Within HSE06@PBE, monoclinic Sr2ZrHfO6 (Cm, monoclinic) is found to have a calculated lowest direct bandgap of 5.840 eV.
orthorhombic ZrMo3Fe3Si6 (Cmm2, orthorhombic) was studied in PET-OMat-S (machine-learned potential) (remark: not the ground state), where its shear modulus (VRH average) equals 93.52 GPa, its Young's modulus E in the Hill approximation equals 237.6 GPa, its Poisson's ratio (Hill) equals 0.270, its longitudinal acoustic velocity (polycrystalline average) equals 6.831 km/s, its transverse sound velocity vt of the polycrystalline aggregate equals 3.833 km/s and its ΘD (elastic) equals 522.6 K.
Within WC, hexagonal RuIr (P-6m2, hexagonal) ((10-10) plane strained biaxially by -0.5%) is found to have a N(E) within ~0.2 eV of EF of 0.844 states/eV per atom and a mean carrier speed at the Fermi energy of 5.704 10⁵ m/s.
Within LDA, hexagonal PdCu3InBi (P-6m2, hexagonal) (at a pressure of 8 GPa) is found to have a calculated electronic band gap of 0.00 eV.
LaAl2BiO6 (R32) was studied in PBE, where its enthalpy of formation equals -2.65 eV atom⁻¹.
Within r2SCAN, Na8Ag6Mn2O9 (P-3) is found to have a maximum site-projected spin moment of 4.310 Bohr magnetons.
Within PBEsol, trigonal PbVCSn (P3m1, trigonal) is found to have a magnetic moment of 0.41 Bohr magnetons per atom.
orthorhombic SnZrGe2O8 (Pmm2, orthorhombic) was studied in LDA, where its harmonic average of the effective mass of holes over crystal directions equals 1.731 m0.
Within WC, B2 TaW is found to have a N(E) within ~0.2 eV of EF of 0.719 states/eV per atom and a mean carrier speed at the Fermi energy of 6.872 10⁵ m/s.
A sheet of TiSn3S8 was studied in rSCAN, where its conduction band minimum below the vacuum level equals 6.05 eV.
Within r²SCAN+rVV10, a sheet of Re2S3Se (on the lattice of W2S3Se) (remark: doubtful: the cells may differ in a second way, such as a distortion that only some of them made, so their differences needn't come from the stated change) is found to have an electron work function of 4.78 eV.
Within PBEsol, tetragonal W3MoO12 (P4, tetragonal) ((001) plane strained biaxially by -1%) is found to have an a of 5.188 angstrom, a unit-cell parameter c of 7.907 angstrom, a density of 6.551 g/cm³, a ⟨dNN⟩ of 1.824 angstrom, a minimum distance from Mo to its nearest neighbors of 1.732 angstrom and a longest center-to-vertex distance in the Mo coordination polyhedron of 1.890 angstrom.
Within PET-MAD-S 1.6 (machine-learned potential), tetragonal WMoAgAl5 (P4/mmm, tetragonal) is found to have a V/N of 15.3 A^3/atom.
O3-nickel(IV) oxide (C2/m before relaxation) was studied in LDA, where its total energy with respect to the I4/m structure equals -22.48 meV/atom.
Within PBEsol, tetragonal Ga4PSb3 (P-4m2, tetragonal) is found to have a density of 5.341 g/cm³, a ⟨dNN⟩ of 2.554 angstrom, an a of 4.208 angstrom, a unit-cell parameter c of 11.85 angstrom and a mean Ga-site bond distance (CN = 4) of 2.576 angstrom.
Zr3Co3Ge2Si (P-6) was studied in r2SCAN (remark: doubtful: it includes the strain energy of another functional's geometry), where its enthalpy of formation equals -0.66 eV atom⁻¹.
Within PBEsol, trigonal SnSi3C2Ge2 (P3m1, trigonal) is found to have a N(E) within ~0.4 eV of EF of 0.132 states/eV per atom.
Within PET-OMat-S (machine-learned potential), SnGeTe2 (P4/mmm) (+1% biaxial strain in the (100) plane) is found to have a V/N of 30.4 A^3/atom.
SrNbO2Se (P4/mmm) was studied in MACE-MPA-0 (machine-learned potential), where its V/N equals 17.7 A^3/atom.
Experimentally, TiCo (Pm-3m) has a formation enthalpy of -82.6 kJ/mol (298 K, direct synthesis calorimetry). tetragonal TiCo (P4/nmm, tetragonal) was studied in vdW-DF2 (remark: doubtful: it includes the strain energy of another functional's geometry), where its enthalpy of formation equals -0.12 eV atom⁻¹.
rhombohedral FePtPdNi (R3m, rhombohedral) (ε_biax = +2% in the (10-10) plane, all other strains zero) was studied in vdW-DF-cx, where its N(E) within ~0.2 eV of EF equals 1.004 states/eV per atom, its mean carrier speed at the Fermi energy equals 3.418 10⁵ m/s, its spin polarization around the Fermi energy equals -52.37 % and its maximum site-projected spin moment equals 2.861 Bohr magnetons.
In experiments on RuAl (Pm-3m), the volume is 13.39 Å³/atom (diffraction). Within LDA, cubic ruthenium monoaluminide (RuAl) (P213, cubic) is found to have a V/N of 13.4 A^3/atom.
Within r2SCAN, cubic CaMg4Nd (F-43m, cubic) (remark: not the ground state) is found to have a magnetic moment of 0.72 Bohr magnetons per atom.
Within LDA, a 2D sheet of NiSbS3 (remark: doubtful: the gap is so narrow that the bands may be crossed or inverted) is found to have a calculated lowest direct bandgap of 0.362 eV.
rhombohedral Eu2SeTe (R-3m, rhombohedral) was studied in SevenNet-l3i5 (machine-learned potential), where its V/N equals 32.4 A^3/atom.
orthorhombic MnZn2Te3 (Imm2, orthorhombic) was studied in MACE-MPA-0 (machine-learned potential) (remark: not the ground state), where its shear modulus (VRH average) equals 17.18 GPa and its Young's modulus E in the Hill approximation equals 45.17 GPa.
tetragonal Ga5P3As2 (I-4m2, tetragonal) was studied in PBE, where its a equals 3.962 angstrom, its unit-cell parameter c equals 27.97 angstrom, its density equals 4.473 g/cm³ and its ⟨dNN⟩ equals 2.413 angstrom.
orthorhombic W2MoS9 (Cmmm, orthorhombic) (at a pressure of 1 GPa) was studied in GFN1-xTB (tight binding), where its N(E) within ~0.4 eV of EF equals 0.501 states/eV per atom.
Within PBEsol, trigonal Ga3AlN4 (P3m1, trigonal) ((0001) plane strained biaxially by +3%) is found to have a V/N of 11.6 A^3/atom.
In experiments on Ba2CoMoO6 (Fm-3m), the ordered moment is 2 μB (for Co, 4 K, neutron diffraction). Within LDA, double perovskite Ba2CoMoO6 is found to have a N(E) within ~0.2 eV of EF of 0.452 states/eV per atom, a spin polarization around the Fermi energy of -99.81 % and a maximum site-projected spin moment of 2.579 Bohr magnetons.
Within PBE, a 2D sheet of ZrPb3S8 is found to have an ionization potential of 6.61 eV.
Within PBE, orthorhombic WMoO6 (Amm2, orthorhombic) is found to have an electron effective mass m* of 0.47 m0.